First-principles data

BaCd2PAs (P4mm)
functional: BLYP
average electron effective mass: 0.21 mₑ

β-bismuth monoiodide (C2/m), under biaxial strain of +2.4% in the (100) plane
functional: r2SCAN+D3(BJ)
average electron effective mass: 0.19 mₑ
experiment: BiI (C2/m): electron mass 0.15 m_e (2.6e+18 carriers per cm³, in the basal plane, Shubnikov-de Haas cyclotron mass)

2H-SiC (P63mc), +1.6% biaxial strain in the (10-10) plane
functional: GFN1-xTB (tight binding)
average electron effective mass: 0.56 mₑ
experiment: unstrained SiC (α, P63mc): electron mass 0.6 m_e (averaged effective mass)

Hf3ZrO8 (P-4m2)
functional: MS2
average electron effective mass: 0.98 mₑ

PbZnTe2 (P3m1)
functional: rVV10
average electron effective mass: 0.29 mₑ

Ca2PbCl6 (P-3m1)
functional: GGA-PBE
average electron effective mass: 0.88 mₑ

InNbS4 (I-4)
functional: GGA-PBEsol
average electron effective mass: 0.53 mₑ

SnO2 (I4/m)
functional: vdW-DF-cx
average electron effective mass: 0.28 mₑ
experiment: SnO2 (P42/mnm): electron mass 0.3 m_e (density-of-states)

Y2ScAlO6 (R-3)
functional: GGA-PBEsol
average electron effective mass: 0.83 mₑ

ZrSi3O8 (Fmm2), under biaxial strain of -1.5% in the (100) plane
functional: GLLB-SC
average electron effective mass: 0.83 mₑ

Y3TaO7 (C2221), +1% uniaxial strain along [010]
functional: optB88-vdW
average electron effective mass: 1.14 mₑ

ScGaGeSiO7 (P1), under biaxial strain of -1% in the (001) plane
functional: optB88-vdW
average electron effective mass: 0.47 mₑ

InGa2N3 (P3m1)
functional: GGA-PBE
average electron effective mass: 0.08 mₑ

orthorhombic germanium monosulfide, under biaxial strain of +1.2% in the (100) plane
functional: revPBE
remark: doubtful
average electron effective mass: 0.28 mₑ

MgZn3S3Se (R3m), uniaxially strained by +1.5% along [1-100], zero transverse strain
functional: mBJ
average electron effective mass: 0.27 mₑ

La3Ti2N3O4 (I-4m2), -4.5% biaxial strain parallel to (001), zero out-of-plane strain
functional: GGA-PBEsol
average electron effective mass: 0.35 mₑ